DFT results

We ran HSE03 on anatase (titanium dioxide) (at 12 GPa) and found that its theoretical minimum vertical band gap is 3.785 eV. Experimentally, TiO2 (anatase, I41/amd) at ambient pressure has a smallest direct gap of 3.98 eV (experiment quoted from earlier work).